{"formula": "monoclinic Hf3SnO8", "sg": "P2, monoclinic", "case": "(0 2 1) facet", "xc": "r²SCAN+rVV10", "γ_surf [J/m²]": 1.85}
{"formula": "tetragonal AgZn2InTe4", "sg": "I-4, tetragonal", "case": "carriers: electrons", "xc": "DFT-HSE06", "HSE06 conduction-band effective mass in the light-mass direction [m_e]": 0.11, "effective mass m* of electrons along the axis of largest mass from the HSE06 hybrid functional [m_e]": 0.11, "assured conduction-band density of states effective mass at the HSE06 level [m_e]": 0.10, "electron Fermi-surface complexity factor calculated with the HSE06 hybrid functional": 0.9, "assured HSE06 conduction-band complexity factor": 0.9, "smallest HSE06-calculated vertical energy difference between the electron band and the next band near the CB edge [eV]": 1.47}
{"formula": "O3-NaTiO2", "sg": "R-3m", "xc": "r²SCAN, with independent particles", "optical constant k of the film at 248 nm": 0.25, "n_film(248 nm)": 2.58}
{"formula": "Zr2CS MAX phase", "sg": "P6_3/mmc, hexagonal", "xc": "DFT-r2SCAN", "total magnetic moment per atom [μ_B/atom]": 0.00}
{"formula": "Pr2Co15Al2", "sg": "R-3m", "xc": "r²SCAN+DMFT at 600 K with a fixed double counting", "resistivity change with the assumed scattering rate scaled by 0.1 [%]": 24, "electronic thermal conductivity κ_e in the paramagnetic state at 600 K from DMFT [W/m·K]": 16.0}
{"formula": "orthorhombic Sr5Sn2As6", "sg": "Pbam, orthorhombic", "observed": "volume = 28.80 Å³/atom (150 K, diffraction)", "xc": "r²SCAN+rVV10", "atomic volume [Å³/atom]": 28.8}
{"formula": "MgCdSe2", "sg": "Pna21", "case": "temperature: 300, bands: hse06, carriers: holes, doping: 19", "xc": "strained cells' levels (r²SCAN, without spin-orbit coupling)", "valence-band deformation potential [eV]": 1.6}
{"formula": "Ni7PtGe8", "sg": "P-1", "case": "(-111) surface, no spin", "xc": "DFT-r2SCAN", "work function φ [eV]": 4.63}
{"formula": "CaBiO3", "sg": "R3", "xc": "derived from AMSET without the carriers' screening of phonons (r²SCAN's bands fitted to HSE06's, with spin-orbit coupling), and from the phonons' Boltzmann equation (r²SCAN)", "maximum n-type thermoelectric figure of merit at 900 K (κ_L scaled from 300 K)": 0.0286}
{"formula": "orthorhombic Nb5GaC2", "sg": "Immm, orthorhombic", "case": "(0 1 5) facet", "xc": "DFT-r2SCAN", "γ_surf [J/m²]": 2.34}
{"formula": "trigonal NiHfCl6", "sg": "P-31c, trigonal", "xc": "r²SCAN+rVV10", "total magnetic moment per atom [μ_B/atom]": 0.00}
{"formula": "MgZrN2", "sg": "R-3m", "xc": "Boltzmann equation in the hybrid HSE06", "relative coherence contribution to the lattice thermal conductivity at 300 K (BTE, HSE06) [%]": 1.68, "max-to-min anisotropy ratio of the phonon thermal conductivity at 300 K from HSE06 BTE calculations": 1.77, "smallest eigenvalue of κ_lat (HSE06, phonon BTE, T = 300 K) [W/m·K]": 10.94, "HSE06 mean relative line width of the phonon modes at 300 K from the Peierls-Boltzmann equation [%]": 1.88, "directionally averaged HSE06 κ_L at 300 K [W/m·K]": 16.6}
{"formula": "tetragonal MgHgTe2", "sg": "P-4m2, tetragonal", "xc": "DFT-HSE06", "formation energy per atom [eV atom⁻¹]": -0.65}
{"formula": "hexagonal VSe", "sg": "P6_3/mmc, hexagonal", "xc": "DFT-r2SCAN", "formation energy per atom [eV atom⁻¹]": -1.06}
{"formula": "tetragonal BaS3", "sg": "P-42_1m, tetragonal", "xc": "Pollmann-Büttner model on r²SCAN+rVV10, with the ions' screening", "direct excitonic binding energy corrected for screening by lattice polarization [eV]": 0.1051, "direct exciton radius including ionic screening [Å]": 7.7}
{"formula": "ThCo2Ge2", "sg": "I4/mmm", "xc": "DFT-r2SCAN", "mass density [g/cm³]": 9.86, "E_hull (compound itself excluded from the hull) [meV/atom]": -54, "energy of cohesion [eV atom⁻¹]": 5.20, "N(E_F) [per eV per atom]": 0.51}